Calculated properties

According to DFT-HSE06, a two-dimensional structure of In$_2$TeSe has an ionization potential of 5.60 eV. At the DFT-PBE level, In$_4$Te$_2$SeS (Cm, monoclinic) (-1.5% isotropic strain within the (100) plane) shows a volume of 30.6 Å³ per atom. According to PET-OMAD-S (machine-learned potential), Si$_3$CGe$_2$ (I$\bar{4}$m2, tetragonal) has an energy of formation of 0.24 eV per atom. According to PBE+D3(BJ), Sb2Se3 (Pnma) has a lattice constant a of 11.68 Å, a lattice constant b of 3.989 Å, a lattice constant c of 11.31 Å, a density of 6.056 g/cm³, a mean distance to the nearest neighbour of 2.692 Å and a shortest distance from Se to its first shell of neighbours of 2.641 Å. Measurements on it find a = 11.68 Å (300 K, on the paper's own axes) and a density of 5.8 g/cm³ (orthorhombic). At the DFT-PBEsol level, cubic perovskite BaFeO$_3$ (remark: doubtful: the k-mesh, or the interpolation on it, may be too coarse) shows a largest spin moment on one atom of 2.798 μB. According to DFT-PBE, InGaMgO$_4$ (R3m, rhombohedral) (uniaxial strain ∥ [0001]: +1%) has an energy relative to the unstrained cell of 0.641 meV/atom and a uniaxial stress, positive in tension of 1.703 GPa. According to DFT-r2SCAN, La2PtAlSn2 (Imm2) (+2.4% biaxial strain in the (001) plane) has a density of states within about 0.2 eV of the Fermi level of 0.612 states/eV per atom. According to DFT-PBE, Cd$_2$HgS$_2$Se (P3m1, trigonal) has a lattice constant a of 4.268 Å, a lattice constant c of 10.45 Å, a density of 5.727 g/cm³ and a mean distance to the nearest neighbour of 2.590 Å. According to revPBE, calcite-type CdCO$_3$ has a calculated band gap of 2.96 eV. At the DFT-PBE level, GeSi$_4$C$_5$ (P3m1, trigonal) shows a hole mass (harmonic mean over directions) of 0.553 m_e. According to DFT-PBEsol, AlBN$_2$ (P$\bar{4}$m2, tetragonal) (shear strain of +3.6% between the [100] and [001] directions) has an energy relative to the unstrained cell of 6.931 meV/atom and a shear stress of 7.631 GPa. According to PET-MAD-S 1.6 (machine-learned potential), a two-dimensional structure of SnGeO$_4$ (+0.8% uniaxial strain along the shortest lattice vector) has an energy relative to the unstrained cell of 0.718 meV/atom and a uniaxial stress, positive in tension of 1.071 N/m. At the mBJ level, InAl$_4$N$_5$ (R$\bar{3}$m, rhombohedral) (-2.25% isotropic strain within the (0001) plane) shows a calculated smallest direct gap of 4.174 eV. Experiment gives Al0.8In0.2N (alloy, P63mc) a band gap of 4.24 eV (film, along c, 300 K, spectroscopic ellipsometry). At the r²SCAN+D3(BJ) level, As$_4$SeS (Pc, monoclinic) (pressurized to 2 GPa) shows a volume of 20.9 Å³ per atom. According to DFT-PBE, BaZrSi3O9 (P-6c2) (-4.5% biaxial strain in the (0001) plane, other dimensions held) has an energy relative to the unstrained cell of 46.78 meV/atom and a mean in-plane stress, positive in tension of -12.47 GPa. At the MACE-MPA-0 (machine-learned potential) level, Zn$_2$PbSb (Pm, monoclinic) (remark: doubtful) shows a shear modulus (Hill average) of 5.21 GPa, a Young's modulus (Hill average) of 15.10 GPa, a Poisson's ratio (Hill average) of 0.448, a longitudinal speed of sound in a polycrystal of 2.575 km/s, a transverse speed of sound in a polycrystal of 0.793 km/s and an elastic Debye temperature of 94.55 K. According to DFT-PBE, tetragonal HfO$_2$ has a volume of 11.3 Å³ per atom. Experimentally, HfO2 (P21/c) has a volume of 11.53 Å³/atom (diffraction). According to LAK, hexagonal NiTe (remark: doubtful: it includes the strain energy of another functional's geometry) has an energy of formation of -0.02 eV per atom. In the lab, it shows a formation enthalpy of -37.6 kJ/mol, or -0.195 eV/atom (NiAs type, 298 K). According to PET-OMat-S+D3(BJ) (machine-learned potential), WMoS$_2$Se$_2$ (P$\bar{6}$m2, hexagonal) (-1.5% isotropic strain within the (0001) plane) (remark: without LO-TO splitting) has a top optical phonon of 458 cm⁻¹. According to rev-vdW-DF2, Cu2Bi2SbNCl2 (R3m) (at 1.5 GPa) has a calculated band gap of 0.00 eV. At the WC level, tetragonal BiOI shows a hole mass (harmonic mean over directions) of 0.603 m_e. According to DFT (LDA), zinc-blende AlP (F-43m) (-4.5% uniaxial strain along [110], other dimensions held) has a lowest optical phonon at the zone centre (negative if imaginary) of 463.5 cm⁻¹. At the DFT-PBE level, Ru$_6$Rh$_7$Co (P3m1, trigonal) (+1% isotropic strain within the (0001) plane) shows a strain normal to the (0001) plane of -0.623 %. At the PBE+D3(BJ) level, GeS$_2$ (P4$_2$/nmc, tetragonal) shows a lowest optical phonon at the zone centre (negative if imaginary) of 47.41 cm⁻¹. According to DFT-PBEsol, fcc Co has a net moment of 1.64 μB per atom. In experiments on it, the saturation moment per atom is 1.7 μB (close-packed cubic). According to PBE+D3(BJ), AuSbS$_2$ (P4mm, tetragonal) (+2.4% axial strain along [110] at fixed cross-section) has a lowest optical phonon at the zone centre (negative if imaginary) of 56.44 cm⁻¹. At the HSEsol level, Bi$_3$SbTe$_6$ (R3m, rhombohedral) shows a calculated smallest direct gap of 0.386 eV. According to PBE0, wurtzite SiGe (P63mc) (+2.4% biaxial strain in the (11-20) plane, other dimensions held) has a calculated band gap of 1.51 eV. When Si0.5Ge0.5 (alloy, amorphous) is measured, the optical gap is 1.43 eV (film, hydrogenated a-Si,Ge:H, about 50 at.% Ge, magnetron sputtered, Tauc plot). At the HSE06@PBE level, Pb$_2$HfSnO$_6$ (P4/mmm, tetragonal) (pressurized to 2.5 GPa) shows a calculated smallest direct gap of 3.612 eV. According to RPBE, TiTaC$_2$ (Fd$\bar{3}$m, cubic) has a density of states within about 0.4 eV of the Fermi level of 0.288 states/eV per atom. According to DFT (LDA), K$_2$TaBiO$_6$ (Pm, monoclinic) (cell parameters taken from K$_2$TaNbO$_6$) has a density of states within about 0.2 eV of the Fermi level of 0.100 states/eV per atom. At the DFT-r2SCAN level, MgPbF$_6$ (P4/mmm, tetragonal) (pressurized to 4.5 GPa) shows a volume of 16.6 Å³ per atom. Measurements on MgPbF6 (R-3) at ambient pressure find a volume of 13.88 Å³/atom (diffraction).